First-principles data

DFT (LDA) gives MgVAsO6 in Cm (remark: doubtful) a directionally averaged hole effective mass (harmonic mean) of 4.333 m_0.

SevenNet-0+D3(BJ) (machine-learned potential) predicts that CdMg2ZnS3Se in Cm (-2.4% biaxial strain in the (001) plane) has an elastic strain energy of 4.467 meV per atom and a mean biaxial stress (tension positive) of -1.313 GPa.

DFT-HSE06 gives ordered In<sub>0.5</sub>Al<sub>0.5</sub>As<sub>0.5</sub>Sb<sub>0.5</sub> in P3m1 (ε<sub>biax</sub> = -0.75% in the (10-10) plane) a theoretical minimum direct band gap of 0.689 eV.

DFT-PBEsol predicts that Sn<sub>5</sub>Si in P-3m1 has a bulk modulus B of 45 GPa.

DFT-PBEsol gives Co<sub>2</sub>PtNi in Pmmm a density ρ of 13.07 g/cm^3, a nearest-neighbor distance averaged over all atoms of 2.437 Å, a unit-cell parameter a of 2.583 Å, a unit cell dimension b of 3.592 Å, a cell parameter along the c axis of 5.090 Å and a mean distance d<sub>avg</sub> of the 12 nearest atoms from the Co site of 2.557 Å.

DFT-HSE06 gives TiZr<sub>2</sub>Se<sub>6</sub> in Immm a theoretical E<sub>gap</sub> of 0.00 eV.

DFT-PBEsol gives Ba3Ti2SnO9 in Pmm2 (+4.5% uniaxial strain along [010]) a volume per atom of 13.4 Å³ per atom.

PET-OMAD-S (machine-learned potential) gives HfZr<sub>2</sub>N<sub>3</sub> in P-3m1 (+1.2% strain applied along the [11-20] axis) an elastic strain energy of 1.543 meV per atom and an applied uniaxial stress (σ > 0 for tension) of 3.529 GPa.

DFT-PBEsol predicts that Ge5SiN8 in I-4 (remark: doubtful) has a directionally averaged hole effective mass (harmonic mean) of 1.427 m_0.

MACE-MPA-0 (machine-learned potential) gives SnHfSi<sub>2</sub>O<sub>8</sub> in Cmmm a bulk modulus B of 233 GPa.

PET-MAD-S 1.6 (machine-learned potential) predicts that Te in P3<sub>1</sub>21 has a volume per atom of 36.5 Å³ per atom. When it is measured, the volume is 34.00 Å³/atom (diffraction).

LAK gives a 2D form of PtSe<sub>2</sub> (uniaxially strained in-plane by +0.5%, normal to a shortest lattice vector) an electron affinity (EA) of 4.37 eV.

rev-vdW-DF2 gives ZnSiN<sub>2</sub> in P-6m2 a volume per atom of 11.7 Å³ per atom.

DFT-PBEsol predicts that ZrNbN<sub>2</sub> in P-6 (remark: doubtful) has a density of states within about 0.4 eV of the Fermi energy of 0.441 states/eV per atom.

HSE06@PBE gives In<sub>3</sub>GaAl<sub>2</sub>N<sub>6</sub> in P3m1 (ε<sub>biax</sub> = -2.4% in the (11-20) plane) a theoretical minimum direct band gap of 1.738 eV.

DFT (LDA) predicts that BiFeTe<sub>3</sub> in Pm-3m has a theoretical E<sub>gap</sub> of 0.00 eV.

PBE+D3(BJ) gives a 2D form of In<sub>6</sub>Se<sub>5</sub>S (+1% uniaxial strain along the shortest lattice vector) a m<sub>e</sub>* of 0.19 m_0.

DFT-PBE gives ordered Hf<sub>0.5</sub>Ti<sub>0.5</sub>O<sub>2</sub> in I-4m2 (under 5 GPa pressure) a volume per atom of 12.5 Å³ per atom.

DFT (LDA) predicts that TiW<sub>3</sub> in P2/m (+0.75% strain applied along the [001] axis) has a density of states within about 0.2 eV of the Fermi energy of 0.855 states/eV per atom, an elastic strain energy of 0.640 meV per atom and an applied uniaxial stress (σ > 0 for tension) of 1.930 GPa.

DFT-PBEsol predicts that C11b NbSi<sub>2</sub> in I4/mmm has a wavenumber of the lowest-lying optical phonon at the Brillouin zone centre (negative if imaginary) of 268.6 1/cm.

r2SCAN+rVV10 predicts that Ni<sub>3</sub>Fe in R-3m has a density of states within about 0.2 eV of the Fermi energy of 0.937 states/eV per atom, a Fermi velocity averaged over the Fermi surface of 3.427 10⁵ m/s, a DOS spin polarization near E<sub>F</sub> of -70.38 % and a maximum spin magnetic moment on a single atom of 2.841 μ_B. In the lab, Fe0.25Ni0.75 (Pm-3m) shows an ordered moment of 3.1 μB (single crystal, for Fe, 300 K, atomically ordered, neutron scattering).

MACE-MPA-0 (machine-learned potential) gives Ru<sub>5</sub>Pt<sub>3</sub> in P-6m2 (ε<sub>biax</sub> = +1.6% in the (0001) plane) an elastic strain energy of 13.54 meV per atom and a mean biaxial stress (tension positive) of 8.912 GPa.

PBE+D3(BJ) gives Al<sub>4</sub>C<sub>2</sub>Sn in R3m (under 2 GPa pressure) a relative change in volume ΔV/V<sub>0</sub> of -2.106 %.

GFN1-xTB (tight binding) gives Ti<sub>8</sub>N<sub>5</sub> in P-4m2 (ε<sub>biax</sub> = -1.5% in the (100) plane) a volume per atom of 11.2 Å³ per atom.

DFT-PBEsol gives YZn<sub>3</sub>C<sub>2</sub> in P6/mmm a density of states within about 0.2 eV of the Fermi energy of 0.403 states/eV per atom.

WC predicts that GaAl<sub>2</sub>P<sub>3</sub> in P3m1 has a theoretical minimum direct band gap of 2.016 eV.

DFT-PBE gives LiNbS<sub>3</sub> in R3c (ε<sub>biax</sub> = +1.5% in the (0001) plane, all other strains zero) a directionally averaged hole effective mass (harmonic mean) of 0.833 m_0, an elastic strain energy of 2.456 meV per atom and a mean biaxial stress (tension positive) of 1.587 GPa.

PET-OMat-S (machine-learned potential) gives SrAu<sub>5</sub> in P6/mmm (-1.5% strain applied along the [0001] axis) an elastic strain energy of 0.879 meV per atom and an applied uniaxial stress (σ > 0 for tension) of -0.836 GPa.

DFT-PBE predicts that L12 MnPt3 in Pm-3m (at 12 GPa) has a net magnetization of 1.04 μB per atom. In the lab, MnPt3 (Pm-3m) at ambient pressure shows a saturation moment per atom of 1.01 μB.

HSE06@PBE predicts that HgBiAlTe4 in I-4 has a theoretical minimum direct band gap of 1.303 eV.

DFT-PBE gives Au5Sn in R32 (-4.5% uniaxial strain along [1-100], other dimensions held) a theoretical E<sub>gap</sub> of 0.00 eV. In the lab, unstrained Au5Sn (R32) shows a band gap of 0 eV (a metal, no gap).

DFT-PBE gives Ba4Cu2O3Se3 in Cm a formation energy per atom of -1.57 eV atom⁻¹.